MoWS2Te2 (P-3m1, trigonal) | r²SCAN0 | calculated largest Eg near the Fermi energy: 0.529 eV | calculated E_LUMO − E_HOMO: 0.529 eV
silver aluminum disulfide (AgAlS2) (P3m1, trigonal), Ru replacing Ag, site fraction 1/9 | HSE (remark: doubtful) | calculated largest Eg near the Fermi energy: 1.872 eV; vs experiment: undoped AgAlS2 (I-42d): band gap 3.19 eV (single crystal, 300 K, thermoreflectance)
CuCs5O2Te (P4/mmm, tetragonal), Hg replacing Cu, site fraction 1/4 | PBE0 | calculated largest Eg near the Fermi energy: 1.462 eV | total magnetic moment per cell: 1 Bohr magnetons | largest local magnetic moment (spin contribution): 0.038 Bohr magnetons
MgRbSbBr6 (P312, trigonal) | HSE | calculated largest Eg near the Fermi energy: 3.813 eV | calculated E_LUMO − E_HOMO: 3.813 eV
wolframite-type scandium orthoniobate (P2/c, monoclinic), Li replacing Nb, site fraction 1/4 | HSE | calculated largest Eg near the Fermi energy: 2.337 eV | calculated E_LUMO − E_HOMO: 2.337 eV | total magnetic moment per cell: 4 Bohr magnetons | largest local magnetic moment (spin contribution): 0.740 Bohr magnetons; vs experiment: undoped ScNbO4 (monoclinic wolframite-type, P2/c): band gap 4.8 eV (powder, UV-vis diffuse reflectance)
GaInAsSb (Pmm2, orthorhombic) | PBE0 | calculated largest Eg near the Fermi energy: 0.755 eV | calculated E_LUMO − E_HOMO: 0.755 eV
MgAgAs-type PtTiGe, vanadium replacing Ge, x_V = 25% | HSE | calculated largest Eg near the Fermi energy: 0.716 eV | calculated E_LUMO − E_HOMO: 0.000 eV | largest local magnetic moment (spin contribution): 2.166 Bohr magnetons
chalcopyrite CuGaTe2 (I-42d), Mo substituting for Cu, 1 in 16 | HSE | calculated largest Eg near the Fermi energy: 1.070 eV | calculated E_LUMO − E_HOMO: 0.000 eV; vs experiment: undoped CuGaTe2 (chalcopyrite, I-42d): band gap 1.24 eV (direct)
Al6C3N2 (R-3m), Co substituting for Al (next to 3 C), 1 in 18 | r²SCAN+rVV10 (remark: doubtful: the moment doesn't fit the electron count, so bands are partly filled on this k-mesh) | calculated largest Eg near the Fermi energy: 0.248 eV | calculated E_LUMO − E_HOMO: 0.000 eV
Cr2MnO8, neutral Mn-on-Cr antisite defect in a sheet, supercell size: 33 atoms | HSE (remark: doubtful: differences from other cells or methods may come from unequal k-meshes, smearings or other settings) | calculated largest Eg near the Fermi energy: 1.568 eV | calculated E_LUMO − E_HOMO: 1.568 eV
NiRb2Cl5 (I4mm, tetragonal) | r²SCANh | calculated largest Eg near the Fermi energy: 1.418 eV | calculated E_LUMO − E_HOMO: 1.418 eV | largest local magnetic moment (spin contribution): 0.964 Bohr magnetons
Al3As2Sb (P1, triclinic), Zn replacing Al (site 4 of 6), site fraction 1/12 | TPSS | calculated largest Eg near the Fermi energy: 0.797 eV | calculated E_LUMO − E_HOMO: 0.000 eV